Computed values

| formula | space group | method | remark | bulk modulus B [GPa] | experiment |
|---|---|---|---|---|---|
| Ru2PtNi | Pmmm | MACE-MPA-0 (machine-learned potential) | - | 270 | - |
| Sn6Ge8Si5C | Pm | SevenNet-0 (machine-learned potential) | - | 56 | - |
| SnGe2N4 | P21/m | GGA-PBEsol | - | 160 | - |
| manganese zirconium oxide (MnZrO3) | R3c | rigid-ion Morse (force field) | not the ground state | 177 | - |
| Ta2WMo | Immm | SevenNet-0 (machine-learned potential) | - | 243 | - |
| ordered Cd0.4Hg0.6Te | R3m | PET-OMat-S+D3(BJ) (machine-learned potential) | - | 40 | - |
| Ba3Sr2Al9 intermetallic | R3m | PET-MAD-S 1.6 (machine-learned potential) | - | 39 | - |
| In5AlAs2Sb4 | Pm | PET-OMAD-S (machine-learned potential) | - | 46 | - |
| double perovskite barium magnesium tungstate | Fm-3m | BLYP | - | 114 | bulk modulus 137 GPa (powder, high-pressure equation of state) |
| ordered Zr0.5Ti0.5Si | Pmc21 | PET-MAD-S 1.6 (machine-learned potential) | - | 134 | - |
| indium gallium selenide (In2GaSe3) | Cm | PET-OMat-S+D3(BJ) (machine-learned potential) | - | 28 | - |
| ScCsBrCl2 | P4/mmm | GGA-PBE | - | 31 | - |
| Cd4Te3S | P-43m | GGA-PBEsol | - | 46 | - |
| scandium indium nitride (Sc5InN6) | C2/m | MACE-MPA-0+D3(BJ) (machine-learned potential) | - | 206 | - |
| In2AlSc4YN8 | Pm | SevenNet-l3i5 (machine-learned potential) | - | 165 | - |
| indium antimonide | P4/mmm | PET-OMAD-S (machine-learned potential) | - | 50 | InSb (F-43m): bulk modulus 46.6 GPa (293 K) |
| platinum ruthenium nickel silicide (PtRu3Ni2Si3) | Amm2 | MACE-MPA-0 (machine-learned potential) | - | 220 | - |
| In2CS | R3m | PET-OMat-S (machine-learned potential) | - | 63 | - |
| ordered Ta0.75Nb0.25W | Pmmm | PET-OMat-S (machine-learned potential) | - | 231 | - |
| scandium vanadium silicide (ScVSi2) | Pmn21 | PET-OMAD-S (machine-learned potential) | - | 134 | - |
| strontium cadmium tin hydride (SrCdSnH2) | P3m1 | RPBE | - | 31 | - |
| SnMg2SiN4 | P21 | SevenNet-0 (machine-learned potential) | - | 141 | - |
| Mg3AsSb | Pmm2 | PET-OMat-S (machine-learned potential) | - | 39 | - |
| PdPt3S3Te | Pm | PET-OMat-S (machine-learned potential) | - | 100 | - |